First-principles data

TaIr$_2$ (Cmmm, orthorhombic) (uniaxial strain ε = -1.5% along [100]) was studied in r²SCAN, where its mean atomic volume equals 15.2 Å3/atom.

TiRhCoPb (F-43m, cubic) was studied in HISS (remark: not the ground state), where its mean atomic volume equals 15.6 Å3/atom.

Within PBEsol, SrLa$_2$Cu$_3$Ag$_3$ (P-62m, hexagonal) (uniaxial strain ε = +0.8% along [11-20]) is found to have a mean atomic volume of 22.4 Å3/atom.

Within Stillinger-Weber (force field), Zn$_8$S$_5$Se$_2$Te (P3m1, trigonal) (-0.75% (0001) biaxial strain) is found to have a mean atomic volume of 21.7 Å3/atom.

TiTaNiAl5 (P4/mmm) was studied in SevenNet-0 (machine-learned potential), where its mean atomic volume equals 15.4 Å3/atom.

IrCuAl (Imma, orthorhombic) was studied in PET-OMAD-S (machine-learned potential), where its mean atomic volume equals 12.9 Å3/atom.

CsAuHgS$_2$ (Cmme, orthorhombic) was studied in PBEsol, where its mean atomic volume equals 28.2 Å3/atom.

rock salt GaTe (at 2 GPa) was studied in r²SCAN, where its mean atomic volume equals 24.3 Å3/atom. Measurements on GaTe (C2/m) at ambient pressure find a volume of 29.94 Å³/atom (diffraction).

Within EAM (force field), Pt3AgCu2Al2 (Pmmm) (remark: doubtful: it relaxed to a cell whose proportions differ from the given one's by over 8%) is found to have a mean atomic volume of 14.3 Å3/atom.

Ta$_2$Rh$_2$In (I4/mmm, tetragonal) was studied in r2SCAN+D3(BJ)-ATM, where its mean atomic volume equals 16.7 Å3/atom.

Within vdW-DF3-opt1, CsCN (Pmmn, orthorhombic) is found to have a mean atomic volume of 29.3 Å3/atom.

Mn$_3$FeCo$_2$Ni$_6$ (Pmm2, orthorhombic) (-1% (001) biaxial strain) was studied in PET-OMat-S (machine-learned potential), where its mean atomic volume equals 11.2 Å3/atom.

Within optB88-vdW, C$_4$H$_9$N$_5$ (C2/c, monoclinic) (-1.5% (001) biaxial strain) is found to have a mean atomic volume of 8.3 Å3/atom. As measured, unstrained C4H9N5 (C2/c) has a volume of 8.69 Å³/atom (150 K, diffraction).

Within PBEsol+D3(BJ), GaAlSe$_2$ (P-6m2, hexagonal) (-1% (0001) biaxial strain) is found to have a mean atomic volume of 22.9 Å3/atom.

NdSF (P4/nmm, tetragonal) was studied in PBEsol, where its mean atomic volume equals 17.2 Å3/atom. When NdSF (P4/nmm) is measured, the volume is 17.76 Å³/atom (diffraction).

Within PET-OMat-S (machine-learned potential), Na$_2$CO$_3$ (P6$_3$/mmc, hexagonal) is found to have a mean atomic volume of 12.7 Å3/atom. In the lab, Na2CO3 (C2/m) shows a volume of 11.52 Å³/atom (diffraction).

Sc$_2$ZrTiCo$_4$ (P4/mmm, tetragonal) was studied in PBEsol, where its mean atomic volume equals 14.4 Å3/atom.

Ge$_3$Si$_3$N$_8$ (R3, rhombohedral) (uniaxial strain ε = -3% along [0001]) was studied in r²SCAN, where its mean atomic volume equals 10.2 Å3/atom.

Nb$_2$MoAl (Pm-3m, cubic) was studied in PET-MAD-S 1.6 (machine-learned potential), where its mean atomic volume equals 16.8 Å3/atom.

Within PBEsol, NpN (P6$_3$/mmc, hexagonal) is found to have a mean atomic volume of 14.0 Å3/atom.

Within r2SCAN+D3(BJ), InGaCl6 (C2) is found to have a mean atomic volume of 24.7 Å3/atom.

Cs$_2$BaClI$_3$ (Immm, orthorhombic) was studied in PET-OMat-S (machine-learned potential), where its mean atomic volume equals 58.2 Å3/atom.

Within LDA, ZnCdTe$_2$ (R3m, rhombohedral) is found to have a mean atomic volume of 30.4 Å3/atom.

SnGe$_3$Si$_6$ (I-4m2, tetragonal) was studied in GFN1-xTB (tight binding), where its mean atomic volume equals 23.5 Å3/atom.